First-principles data

HgZn<sub>2</sub>Te<sub>3</sub> (100) surface in I-4m2, 4.4 Å film / HSE12 (remark: doubtful: it includes the strain energy of another functional's geometry) / E<sub>surf</sub> 0.2 J m-2
La<sub>3</sub>Y<sub>2</sub>ScTe<sub>6</sub> in P-1, iodine on the tellurium site (next to 3 La, 1 Sc and 2 Y), 1 in 18 / MACE-MPA-0 (machine-learned potential) / energy of substitution 1.2 eV
PtGaSi in P4/nmm, neutral Ga-on-Si antisite, 24-atom cell / r²SCAN / average nearest-neighbor outward relaxation at the defect site 0.070 Å / maximum change in position of a host atom 0.075 Å
Ti<sub>3</sub>Mo<sub>2</sub> (0001) surface in R-3m, 18.3 Å film / HSE12s (remark: doubtful: it includes the strain energy of another functional's geometry) / E<sub>surf</sub> 2.6 J m-2
Al<sub>2</sub>GeO<sub>5</sub> (001) surface in Cmcm, 9.4 Å film / vdW-DF3-opt2 (remark: doubtful: it includes the strain energy of another functional's geometry) / E<sub>surf</sub> 1.7 J m-2
Na<sub>3</sub>Ca<sub>3</sub>AlSb<sub>4</sub> in P6<sub>3</sub>mc, neutral hydrogen interstitial defect, 44-atom cell, from the pure elements / SOGGA (remark: doubtful) / E<sub>form</sub> 0.9 eV
sulphotsumoite (Bi<sub>3</sub>Te<sub>2</sub>S), zinc on the bismuth site (next to 3 S), 1 in 18 / BEEF-vdW / theoretical E<sub>LUMO</sub> − E<sub>HOMO</sub> 0.000 eV
Sb2OSSe in C2/m / rev-vdW-DF2 / Voigt–Reuss–Hill shear modulus 19.34 GPa / Hill-averaged Young's modulus 47.52 GPa / Poisson's ratio (Voigt–Reuss–Hill average) 0.228
antifluorite Mg2Ge in Fm-3m / PET-MAD-S 1.6+D3(BJ) (machine-learned potential) / ΔH<sub>f</sub> -0.4 eV atom⁻¹; vs experiment: formation enthalpy -120 kJ/mol (most negative of the published measurements)
Pt3Al in I4/mcm, Pb substituting for Al, 1 in 8 / r²SCAN / energy of substitution 2.8 eV
MoPt<sub>4</sub> (110) surface in I4/mmm, 5.8 Å film / r²SCAN / E<sub>vac</sub> − E<sub>F</sub> 5.2 eV
ZrNiAuAl in P-3m1, (10-10) surface, 7.4 Å film / r2SCAN+SOC / electronic density of states near the Fermi level (within about 0.2 eV) 0.677 states/eV per atom
Zr3CuAl3Si2 in P31m / r²SCAN / electronic density of states near the Fermi level (within about 0.4 eV) 0.354 states/eV per atom
Rb<sub>2</sub>KTa<sub>2</sub>NbO<sub>9</sub> in P3m1 / r²SCAN / static dielectric constant ε<sub>0</sub> 44
TaWN<sub>2</sub> in Pc / TM / electronic density of states near the Fermi level (within about 0.4 eV) 0.367 states/eV per atom
Cd<sub>4</sub>SSe<sub>2</sub>Te in Amm2 / r²SCAN / theoretical band-gap energy 0.6 eV